With SevenNet-0 (machine-learned potential), we obtain for ZrSnO4 (space group I41/amd, No. 141) a volume per atom of 13.7 Å³/atom.

Calculations on an atomically thin sheet of Ga2SeS (space group P3m1, No. 156) (3L) with PBE+D3(BJ) (remark: doubtful) yield an ionization potential of 5.16 eV.

With PBE+D3(BJ), we obtain for Lu substituting for Zr in ZrSe2 (space group P-3m1) (under +0.75% of biaxial strain in the (0001) plane, 11.1% Lu) a cell length a of 3.768 Å, a unit cell dimension c of 6.009 Å, a mean distance between the dopant and its 6 nearest neighbours of 2.767 Å and a volumetric strain based on volume per atom of -0.130 %.

Calculations on the (100) surface plane of MnP-type platinum monogermanide (11.6 Å thick layer) with DFT-r2SCAN yield an electronic DOS in a window of about ±0.2 eV centered on the Fermi energy of 0.326 states/eV per atom.

With PET-OMat-S (machine-learned potential), we obtain for lead replacing germanium (Pb_Ge) in Co3PdGeSi3 (space group R3, No. 146) (1 in every 4 substituted) an energy of substitution of 2.37 eV.

With revPBE, we obtain for a neutral tungsten monovacancy (V_W) in HfZrW4 (space group F-43m, No. 216) (24-atom supercell, elemental reference states) (remark: doubtful: it includes the strain energy of another functional's geometry) a ΔE_f of 4.04 eV.

Calculations on the (110) surface plane of CaYAsS (space group P4/mmm, No. 123) (8.5 Å thick layer) with DFT-PBEsol yield a mean distance to the closest neighbouring atom of 2.811 Å, a distance between the top and bottom atomic planes of the slab of 5.794 Å and a min. internuclear distance of 2.754 Å.

Calculations on a neutral Hf-on-Si antisite (site 2 of 2) in HfZrSi2O8 (space group I-4m2) (36-atom cell) with DFT-PBE yield a computed width of the largest electronic gap close to E_F of 4.671 eV and a computed HOMO-LUMO gap of 4.671 eV.

With DFT-PBEsol, we obtain for CuPt-type PtAg a cell length a of 2.776 Å, a unit cell dimension c of 14.03 Å, a density of 16.12 g/cc, a mean distance to the closest neighbouring atom of 2.776 Å and a min. internuclear distance of 2.776 Å.

Calculations on Mg substituting for Al (4-fold site) in Al2NP (space group P3m1) (under +1% of biaxial strain in the (0001) plane (on the ordered crystal's own axes), 1 in 18) with SCAN (remark: doubtful: the moment doesn't fit the electron count, so bands are partly filled on this k-mesh) yield a total spin moment per cell of 0.589 μ_B and a largest atomic spin magnetic moment of 0.057 μ_B.

In the lab, GeO2 (P42/mnm) shows a volume of 9.20 Å³/atom (diffraction). With DFT-PBEsol, we obtain for germanium(IV) oxide (GeO2) (space group P1, No. 1) a volume per atom of 19.5 Å³/atom.

Calculations on germanium replacing boron (Ge_B) in chalcopyrite CuBS2 (1 in every 8 substituted) with PBE+D3 yield an energy of substitution of 1.85 eV.